Computed values

Within DFT (LDA), gamma-copper(I) iodide [F$\bar{4}$3m] is found to have a volume of 26.0 Å³/atom. As measured, it has a volume of 29.08 Å³/atom (diffraction).

MoTi [R$\bar{3}$m] was studied in DFT-PBEsol, where its volume equals 15.7 Å³/atom.

Within DFT-r2SCAN, SnSiGe$_2$O$_8$ [P$\bar{1}$] is found to have a calculated smallest direct gap of 2.636 eV.

Ge$_2$Au$_2$Te$_5$ [P$\bar{3}$m1] (under uniaxial strain of -1.6% in the [1$\bar{1}$00] direction) was studied in rev-vdW-DF2 (remark: doubtful), where its density of states within about 0.2 eV of the Fermi level equals 0.404 states/eV per atom.

Within PBE+D3(BJ), SnVS$_4$ [P3m1] (under biaxial strain of -0.5% in the (0001) plane) is found to have a strain normal to the (0001) plane of 0.309 %.

Fe$_2$ScLiO$_4$ [P4/mmm] (at 6 gigapascals) was studied in DFT-PBE, where its lattice constant a equals 3.717 Å, its lattice constant c equals 5.625 Å, its density equals 4.864 g/cm³, its mean distance to the nearest neighbour equals 1.977 Å, its shortest distance from Fe to its first shell of neighbours equals 1.860 Å and its longest distance from Fe to its first shell of neighbours equals 1.860 Å.

Sn4S5Se3 [Pm] (Pm order with 33% unlike pairs) was studied in revTPSS (remark: doubtful: it includes the strain energy of another functional's geometry), where its energy relative to the Pm order with 50% unlike pairs equals 2.742 meV/atom.

OsMg$_2$H$_6$ [Fm$\bar{3}$m] was studied in DFT-PBEsol, where its calculated band gap equals 3.23 eV.

An atomically thin sheet of GeSb$_2$Se$_4$ was studied in MACE-MPA-0 (machine-learned potential), where its lowest optical phonon at the zone centre (negative if imaginary) equals 32.34 cm⁻¹.

Within WC, Cu$_4$Ni [C2/m] (under biaxial strain of -3% in the (001) plane) is found to have a volume of 10.8 Å³/atom.

WTiO$_5$ [Pmm2] (under uniaxial strain of -0.8% in the [010] direction) was studied in DFT-r2SCAN, where its volume equals 13.1 Å³/atom.

Within MACE-MPA-0+D3(BJ) (machine-learned potential), HfAl$_2$BaO$_6$ [I$\bar{4}$2m] is found to have a volume of 10.9 Å³/atom.

Within PET-OMat-S (machine-learned potential), ferberite (iron tungstate) (under uniaxial strain of -1% in the [001] direction) is found to have an energy relative to the unstrained cell of 0.614 meV/atom and a uniaxial stress, positive in tension of -1.711 GPa.

MoW [Cmmm] was studied in DFT-PBE, where its density of states within about 0.2 eV of the Fermi level equals 0.536 states/eV per atom and its mean Fermi velocity equals 7.700 10⁵ m/s.

Al$_4$Ga$_3$P$_2$As$_5$ [Cm] (under biaxial strain of -3% in the (010) plane) was studied in DFT-PBEsol, where its volume equals 21.2 Å³/atom.

Within DFT-PBEsol, Mn2ZnS3 [Immm] (+3% uniaxial strain along [001]) (remark: not the ground state) is found to have a lattice constant a of 3.478 Å, a lattice constant b of 4.946 Å, a lattice constant c of 10.99 Å, a density of 4.768 g/cm³, a mean distance to the nearest neighbour of 2.473 Å and a shortest distance from S to its first shell of neighbours of 2.473 Å.

Within MACE-MPA-0 (machine-learned potential), CoRuMoNb [Pmmm] (under biaxial strain of -2.4% in the (001) plane) is found to have an energy relative to the unstrained cell of 15.59 meV/atom and a mean in-plane stress, positive in tension of -7.633 GPa.

Within DFT-PBEsol, RuSc$_5$N$_6$ [P$\bar{3}$m1] is found to have a density of 5.273 g/cm³, a mean distance to the nearest neighbour of 2.199 Å, a lattice constant a of 3.166 Å, a lattice constant c of 14.87 Å and a mean distance from the Ru site to its 6 nearest neighbours of 2.106 Å.

Within revPBE, Cd [I4/mmm] is found to have a density of states within about 0.2 eV of the Fermi level of 0.311 states/eV per atom, a mean Fermi velocity of 14.03 10⁵ m/s, an elastic constant C11 of 42.25 GPa, an elastic constant C12 of 53.00 GPa, an elastic constant C13 of 34.65 GPa and an elastic constant C33 of 98.15 GPa.

SbGa$_4$P$_3$As$_2$ [R3m] was studied in GFN1-xTB (tight binding), where its volume equals 24.0 Å³/atom.

HfGeSi$_2$O$_8$ [P3m1] was studied in MACE-MPA-0 (machine-learned potential), where its lowest optical phonon at the zone centre (negative if imaginary) equals -197.9 cm⁻¹.

Within SevenNet-0+D3(BJ) (machine-learned potential), AlGaO$_3$ [Cm] (-3% equibiaxial strain in (001), other strain components zero) is found to have an energy relative to the unstrained cell of 23.31 meV/atom and a mean in-plane stress, positive in tension of -12.94 GPa.

Within DFT-r2SCAN, pyrochlore yttrium hafnate (under uniaxial strain of +2% in the [001] direction) is found to have a volume of 13.0 Å³/atom.

thortveitite-type scandium disilicate was studied in SCAN, where its calculated band gap equals 4.94 eV.